DFT results

In experiments on unstrained AgAsCa (P-62m), the volume is 21.32 Å³/atom (diffraction).
Task: estimate the DFT-r2SCAN result for AgAsCa (P63/mmc) (+1% [11-20] uniaxial strain).
Answer: volume 22.5 Å³/atom

Q: What does DFT-PBEsol give for N3Nb2Ta (P-6m2) (+3% isotropic strain within the (0001) plane)?
A: The volume is 11.2 Å³/atom.

Task: estimate the DFT-PBE result for ordered Ta0.5Nb0.5Ru (I4/mmm) (under 2.5 GPa).
Answer: volume 15.8 Å³/atom

Task: estimate the DFT-r2SCAN result for BrO3Rb (R3m).
Answer: volume 17.9 Å³/atom

Task: estimate the rVV10 result for C3Si2Zr (P3m1).
Answer: volume 11.8 Å³/atom

Task: estimate the DFT-PBE result for Sm3MnAlS7 (P63).
Answer: volume 21.6 Å³/atom

Task: estimate the DFT-r2SCAN result for ordered W0.5Mo0.5GeSi (Cm) (-1.2% isotropic strain within the (010) plane).
Answer: volume 14.0 Å³/atom

Task: estimate the EAM (force field) result for Co4Fe3Pt (Cmmm) (-1.2% [001] uniaxial strain) (remark: doubtful: it relaxed to a cell whose proportions differ from the given one's by over 8%).
Answer: volume 11.3 Å³/atom

In experiments on NiO (Fm-3m), the volume is 9.11 Å³/atom (diffraction).
Task: estimate the rigid-ion Morse (force field) result for zincblende NiO.
Answer: volume 11.9 Å³/atom

Task: estimate the DFT-r2SCAN result for SSe2Zn3 (Cmc21) (-1.5% isotropic strain within the (100) plane).
Answer: volume 21.3 Å³/atom

Measurements on As2Mo (C2) find a volume of 16.77 Å³/atom (diffraction).
Q: What does DFT-r2SCAN give for As2Mo (C2/m)?
A: The volume is 17.0 Å³/atom.

Q: What does optB88-vdW give for ordered PbS0.25Se0.25Te0.5 (P2/m)?
A: The volume is 32.8 Å³/atom.

Task: estimate the PBE+U result for Gd2FeRh5C2 (P4/mbm).
Answer: volume 14.3 Å³/atom

Q: What does DFT-PBE give for In4Al2P3As3 (P3m1)?
A: The volume is 25.9 Å³/atom.

Q: What does DFT-PBEsol give for Zn2Mn2AsSb (P4mm)?
A: The volume is 15.5 Å³/atom.

Q: What does MACE-MPA-0 (machine-learned potential) give for CaZnZr2O6 (P4/mmm)?
A: The volume is 14.3 Å³/atom.